Computed values

At the DFT (r2SCAN) level, SnLi$_{3}$Sb$_{3}$Te$_{7}$ (R3, #146) shows a mean electron mass of 0.23 electron masses.
According to r²SCAN+rVV10, Au$_{2}$NaK$_{3}$P$_{2}$ (P2$_{1}$/m, #11) has an energy of formation of -0.55 eV per atom.
According to DFT (r2SCAN), cubic BiAuCa (temperature: 300, doping: 20) has a computed band gap with spin-orbit coupling, negative for an overlap of -0.82 eV.
According to DFT (r2SCAN), Cu$_{4}$Sr$_{3}$K (P-6m2, #187) has a computed band gap of 0.00 eV.
At the r²SCAN+rVV10 level, CrAgTe$_{2}$ (R3m, #160) shows a volume of 25.8 Å³ per atom.
At the DFT (r2SCAN) level, ScLaF$_{6}$ (R-3m, #166) shows a volume of 13.0 Å³ per atom.
At the r²SCAN+rVV10 level, K2PtCl6-type ZrTl$_{2}$Cl$_{6}$ shows a density-of-states mass of the electrons of 4.75 mₑ, an electron mass in the lightest direction of 2.18 mₑ, an electron mass in the heaviest direction of 2.18 mₑ, an electrons' distance to the next band at their edge of 0.00 eV, a density-of-states mass of the holes of 8.75 mₑ and a hole mass in the lightest direction of 1.60 mₑ.
At the DFT (r2SCAN) level, HfMgCu$_{2}$Se$_{4}$ (Pm, #6) shows a net moment of 0.00 μB per atom.
At the r²SCAN, of the electrons alone, at long wavelengths level, In$_{2}$BeSe$_{4}$ (I-42m, #121) shows a refractive index of 2.587 and a birefringence of 0.025.
At the DFT (r2SCAN) level, In$_{2}$CdRh$_{3}$ (P-3m1, #164) shows a density of 11.03 g/cm³, an energy above competing phases of -3 meV/atom, a cohesive energy of 4.15 eV/atom and a states at Fermi level of 0.20 per eV per atom.
At the hybrid DFT (HSE06) level, AgMg$_{2}$Sr$_{2}$P$_{3}$ (P6$_{3}$/mmc, #194) shows a computed least direct gap of 1.57 eV.
According to r²SCAN+rVV10, cubic CsGeI$_{3}$ has a net moment of 0.00 μB per atom.
At the at 0 K, r²SCAN level, ScLiNa$_{2}$H$_{6}$ (R3, #146) shows a largest clamped Pockels coefficient r of 2.80 pm/V, a clamped n³r in the best direction of 18.4 pm/V and a largest clamped n³r over the permittivity along the field of 0.90 pm/V.
According to DFT (r2SCAN), LuKF4 (Cmcm) has a density of 4.24 g/cm³, an energy above competing phases of 63 meV/atom and a cohesive energy of 5.36 eV/atom. When LuKF4 (phase not stated) is measured, the density is 5.2 g/cm³.
According to DFT (r2SCAN), Ni$_{3}$Sb (I4/mmm, #139) has an energy of formation of -0.09 eV per atom. Experimentally, Ni3Sb (δ, Pmmn) has a formation enthalpy of -75.3 kJ/mol.
At the r²SCAN+rVV10 level, Na$_{3}$PO$_{2}$S$_{2}$ (Cmc2$_{1}$, #36) shows a volume of 17.9 Å³ per atom. Experiment gives Na3PO2S2 (Pbca) a volume of 18.17 Å³/atom (diffraction).
At the anisotropic Eliashberg theory in PBEsol level, Be$_{2}$LiP$_{2}$ (P-3m1, #164) shows a superconducting temperature by anisotropic Eliashberg theory of 4.5 K.
At the r²SCAN+rVV10 level, H$_{3}$BO$_{3}$ (P-1, #2) shows an energy of formation of -1.63 eV per atom. Experiment gives H3BO3 (triclinic, P-1) a formation enthalpy of -1094.3 kJ/mol (298 K).
At the DFT (PBE) level, Cu$_{3}$KS$_{2}$ (C2/m, #12) shows a density of 4.43 g/cm³, an energy above competing phases of 56 meV/atom and a cohesive energy of 3.40 eV/atom. Measurements on it find a density of 4.46 g/cm³ (CsAg3S2 type, X-ray density, X-ray diffraction).
At the DFT (r2SCAN) level, HgAg$_{2}$I$_{3}$Cl (P1, #1) shows a net moment of 0.00 μB per atom.
At the r²SCAN+rVV10 level, HfNiS$_{2}$ (P3m1, #156) shows a volume of 16.5 Å³ per atom.
According to DFT (r2SCAN), LiCaGaF6 (P-31c) has a share of the lattice thermal conductivity that is tunnelling between modes at 300 K by the Boltzmann equation in r2SCAN of 16 %, a ratio of the best direction's lattice thermal conductivity to the worst's at 300 K by the Boltzmann equation in r2SCAN of 1.01, a lattice thermal conductivity in its worst direction at 300 K by the Boltzmann equation in r2SCAN of 3.95 W/(m K), a mean width of the phonons, as a share of their frequency, at 300 K by the Boltzmann equation in r2SCAN of 4.1 %, a lattice thermal conductivity in its best direction at 300 K by the Boltzmann equation in r2SCAN of 3.98 W/(m K) and a free path beyond which half of the heat is carried at 300 K by the Boltzmann equation in r2SCAN of 20.3 nm.
At the r²SCAN, for the best-conducting or the mean polarisation level, AlPtSi (Pnma, #62) shows an energy of the lowest plasmon for the best-conducting or the mean polarisation of 20.15 eV.
At the a learned potential, which relaxed it where DFT didn't level, K3CoS4 (I-43m) shows a volume, as a learned potential alone relaxes it of 26.46 Å³ per atom, a formation energy, as a learned potential alone relaxes it of -0.748 eV per atom and an energy above rivals, as a learned potential alone relaxes it of 235 meV per atom.